Computed values

Q: What does PET-OMAD-S+D3(BJ) (machine-learned potential) give for Mg3O4Zn (I4/mmm) (+1.2% biaxial strain in the (001) plane)?
A: The cell volume per atom is 9.4 Å³ per atom.

Q: What does PET-MAD-S 1.6 (machine-learned potential) give for Al2CuTi (P3m1)?
A: The elastic tensor component C44 is 46.49 GPa, the Hill-averaged Poisson ratio is 0.331, the longitudinal acoustic velocity (polycrystalline average) is 5.610 km/s, the polycrystalline transverse sound velocity is 2.820 km/s and the θD from elastic constants is 381.3 K.

Q: What does PBE give for zinc-blende GeSi (+0.5% biaxial strain in the (001) plane)?
A: The CBM effective mass is 0.28 m₀.

Q: What does PBEsol give for Nowotny–Juza lithium zinc arsenide?
A: The unit cell dimension a is 5.882 Å, the D_calc is 4.805 g/cm³, the nearest-neighbor distance averaged over all atoms is 2.547 Å, the shortest As nearest-neighbour distance is 2.547 Å and the largest As–ligand distance in the first coordination shell is 2.547 Å.
In experiments on it, a = 5.939 Å (powder, X-ray diffraction) and the density is 4.58 g/cm³ (zincblende).